Calculated properties

formula, symmetry, theory, cell volume per atom [Å^3/atom], measured
trigonal Pt₂NiCu₉, P3̄m1, SevenNet-0 (machine-learned potential), 12, -
wurtzite CdTe, P6₃mc, LDA, 33, CdTe (F-43m): volume = 34.01 Å³/atom (diffraction)